First-principles data

Zr₂Al (space group I4/mcm, No. 140), neutral interstitial carbon atom (Cᵢ), under -0.8% of biaxial strain in the (001) plane, 24-atom cell, Zr-rich by PET-OMAD-S (machine-learned potential) => defect formation enthalpy ΔHf -0.49 eV
CaCuP (space group P6₃/mmc, No. 194), neutral missing calcium atom (VCa), 24-atom cell, from the pure elements by r²SCAN => defect formation enthalpy ΔHf 3.66 eV
In₂SeS (space group Pmn2₁, No. 31), (100)-oriented surface, 4.1 Å film by HSE06@PBE => theoretical band gap 1.75 eV
Zr₂PtSe₂S₄, two-dimensional crystal by MS2 (remark: doubtful: it includes the strain energy of another functional's geometry) => alloy formation energy referenced to the corresponding Zr₃Se₂S₄ and Pt₃Se₂S₄ sheets 67.11 meV per atom
1T''-niobium(IV) telluride, neutral missing tellurium atom (VTe) (site 2 of 3), 27-atom cell, Nb-rich by PBE (remark: doubtful: it includes the strain energy of another functional's geometry) => defect formation enthalpy ΔHf 1.26 eV
Co (space group Fm-3m), (111) surface, 6.1 Å film by SevenNet-l3i5 (machine-learned potential) => surface energy σ 2.14 J/m2 [experimental value: Co (Fm-3m): mean surface energy = 1.95 J/m² (solid at melting point)]
In₂GaP₂As (space group Imm2, No. 44), neutral arsenic interstitial (Asᵢ), 30-atom cell by LDA => max. displacement of host atoms 1.308 Å
Li₂CaSi (space group P4/mmm, No. 123) by PBEsol+D3(BJ) => mean magnitude of the group velocity on the Fermi surface 3.741 10⁵ m/s
L10 PdPt, neutral missing platinum atom (VPt), 32-atom cell by PBE => average outward breathing displacement of the defect's nearest neighbours -0.043 Å, max. displacement of host atoms 0.067 Å
tiemannite (mercury(II) selenide), (110)-oriented surface, 6.6 Å film by PBE => ionization potential 5.34 eV [experimental value: HgSe (F-43m): ionisation energy = 5.8 eV (photoelectric threshold)]
cubic trisilicon tetranitride by PBE => volume per atom 8.4 Å³ per atom [experimental value: Si3N4 (P63/m): volume = 10.40 Å³/atom (295 K, diffraction)]
ilmenite CdSnO3 (space group R-3), (11-20) surface, 11.0 Å film by PBE (remark: doubtful: it includes the strain energy of another functional's geometry) => surface energy σ 1.07 J/m2
In₃AlGa₂P₃As₃ (space group P31m, No. 157), (10-10)-oriented surface, 18.5 Å film by PBE+D3(BJ) => theoretical smallest direct gap 0.727 eV
PtPdNi₂ (space group Pmmm, No. 47) by MACE-MPA-0 (machine-learned potential) => bulk modulus B0 199 GPa
GeCSi₆ (space group R3, No. 146) by GFN1-xTB (tight binding) => volume per atom 17.7 Å³ per atom
theta-aluminum(III) oxide (space group C2/m, No. 12), (110)-oriented surface, 5.7 Å film by rigid-ion Morse (force field) => surface energy σ 2.60 J/m2 [experimental value: Al2O3 (phase not stated): mean surface energy = 0.905 J/m² (polycrystal)]